Simulation summary

We ran PBE+D3(BJ) on a two-dimensional (2D) nanosheet of ordered Sn$_{0.75}$Ge$_{0.25}$S$_2$ in P2/m, #10 (1-layer) and found that its hole mass (harmonic mean over directions) is 0.431 m_e.
When neutral Va$_\text{Li}$ in LiAg$_3$O$_2$ in Ibam, #72 (24-atom cell, chemical potentials of the pure elements) is calculated with PET-OMat-S (machine-learned potential), the formation energy is 3.19 eV.
We ran PBE+D3(BJ) on neutral Va$_\text{Mg}$ in ordered Mg$_{0.75}$Cd$_{0.25}$O in Pm$\bar{3}$m, #221 (32-atom cell, chemical potentials of the pure elements) (remark: doubtful: it includes the strain energy of another functional's geometry) and found that its formation energy is 6.27 eV.
We ran RPBE+D3 on S substituting for I in Na3Cl2I in P-3m1 (1 in 4) (remark: doubtful) and found that its net spin moment of the cell is 1 μB.
We ran PBEsol on ScTaInC in P6$_3$mc, #186 (+0.8% biaxial strain in the (0001) plane) and found that its density of states within about 0.4 eV of the Fermi level is 0.317 states/eV per atom.
When NaLiTa$_2$O$_6$ in R3, #146 is calculated with rSCAN, the hole mass (harmonic mean over directions) is 2.748 m_e.
When TaNb3S4Se4 in P3m1 is calculated with optB88-vdW (remark: doubtful: it includes the strain energy of another functional's geometry), the formation energy is -1.03 eV/atom.
When Ti$_\text{Sc}$ in orthorhombic lanthanum scandate (12.5% Ti doping) is calculated with PBEsol, the lattice constant a is 5.743 Å, the lattice constant b is 8.004 Å, the lattice constant c is 5.635 Å, the mean distance from the doped site to its 6 nearest neighbours is 2.037 Å and the change in volume per atom is -0.871 %.
When the monoclinic dicopper tin trisulfide (010) surface (film thickness 17.1 Å) is calculated with SCAN, the ionization potential is 5.11 eV. When Cu2SnS3 (Cc) is measured, the ionisation energy is 5.18 eV (powder, photoemission yield spectroscopy).
When neutral Va$_\text{Ta}$ (site 1 of 4) in ordered Ta$_{0.875}$Nb$_{0.125}$C in C2/m, #12 (supercell of 32 atoms) is calculated with PBE, the mean outward shift of the defect site's first shell of neighbours is 0.042 Å and the largest shift of a host atom is 0.095 Å.
When neutral Va$_\text{C}$ in BaHfCCl in R3m, #160 (supercell of 28 atoms) is calculated with PBE, the mean outward shift of the defect site's first shell of neighbours is 0.145 Å and the largest shift of a host atom is 0.145 Å.
When 3R-MoS2 in R3m is calculated with MACE-MPA-0+D3(BJ) (machine-learned potential), the formation energy is -0.99 eV/atom. Experiment gives MoS2 (molybdenite, C7, P63/mmc) a formation enthalpy of -276.1 kJ/mol, or -0.9539 eV/atom (298.15 K).
When Nb$_\text{W}$ in ordered W$_{0.5}$Mo$_{0.5}$N in Pmm2, #25 (substituted fraction x = 1/8) is calculated with PBE, the lattice constant a is 2.874 Å, the lattice constant b is 2.874 Å, the lattice constant c is 4.990 Å, the mean distance from the doped site to its 6 nearest neighbours is 2.208 Å and the change in volume per atom is 0.290 %.
We ran PBEsol on the Pd$_2$Ni$_3$ (001) surface in Immm, #71 (film thickness 13.5 Å) (remark: doubtful: it includes the strain energy of another functional's geometry) and found that its surface energy is 2.10 J/m2.
When Zn$_2$CdHgS$_4$ in P$\bar{4}$2m, #111 is calculated with PBE, the formation energy is -0.61 eV/atom.
When the Ga$_2$AlAs$_3$ (11$\bar{2}$0) surface in P3m1, #156 (film thickness 10.2 Å) is calculated with PBE, the surface energy is 0.61 J/m2.
When the (010) surface of RbK5Cl6 in C2/m (6.7 Å film) is calculated with HSE06@PBE, the computed smallest direct gap is 5.359 eV.
When a two-dimensional (2D) nanosheet of MgPb$_3$I$_8$ in P2/m, #10 (1-layer) is calculated with revPBE+D3(BJ), the ionization potential is 5.97 eV.
When AuCu$_2$AsSe$_4$ in P$\bar{4}$2m, #111 is calculated with LDA (remark: doubtful: it includes the strain energy of another functional's geometry), the formation energy is 0.00 eV/atom.
We ran PET-MAD-S 1.6+D3(BJ) (machine-learned potential) on rocksalt calcium sulfide in Fm$\bar{3}$m, #225 and found that its longitudinal speed of sound in a polycrystal is 6.741 km/s, its transverse speed of sound in a polycrystal is 4.032 km/s and its elastic Debye temperature is 468.5 K.
When HfAu$_2$ in I4/mmm, #139 is calculated with PBEsol, the density of states within about 0.4 eV of the Fermi level is 0.422 states/eV per atom.
We ran optB88-vdW on a two-dimensional (2D) nanosheet of MoSeTe in P$\bar{3}$m1, #164 (2-layer slab) and found that its ionization potential is 5.67 eV.
When a sheet of Sn2PtS3Se3 in Cm (1 layer) is calculated with optB88-vdW (remark: doubtful), the electron affinity is 4.99 eV.
When ordered Ge$_{1.5}$Si$_{1.5}$N$_4$ in R3, #146 is calculated with HSE06@PBE, the computed widest gap near the Fermi level is 4.309 eV and the computed gap between filled and empty levels is 4.309 eV.